First-principles data

Calculations on delta′-NbN (under biaxial strain of +1% in the (11-20) plane) with PET-OMat-S (machine-learned potential) yield a lowest zone-centre optic mode frequency (negative when imaginary) of 177.2 cm^-1.
With rev-vdW-DF2, we obtain for Mg5Ag3 [Cmmm] (remark: doubtful: it includes the strain energy of another functional's geometry) an E_form of -0.18 eV/atom.
In the lab, unstrained GeO2 (rutile, P42/mnm) shows a band gap of 4.68 eV (10 K, optical absorption). With DFT-HSE06, we obtain for alpha-cristobalite GeO2 (under biaxial strain of +3% in the (110) plane) a computed lowest direct bandgap of 5.453 eV.
With DFT-PBEsol, we obtain for Al1 N4 Sc2 Y1 [P3m1] an average volume per atom of 13.7 Å³ per atom.
In the lab, Al1 Li1 Se2 (Pna21) shows a band gap of 3.6 eV (powder, optical band gap). With MS-B86bl, we obtain for Al1 Li1 Se2 [I-42d] a computed electronic band gap of 3.60 eV.
With r²SCAN+SOC, we obtain for Ge4AsP3 [I4mm] a computed electronic band gap of 0.00 eV.
Calculations on Au2 Sc1 Zr1 [P4mm] with DFT-r2SCAN yield an average volume per atom of 19.9 Å³ per atom.
Calculations on Ge1 Si7 Ta4 [Pmm2] with HISS yield a computed electronic band gap of 0.00 eV.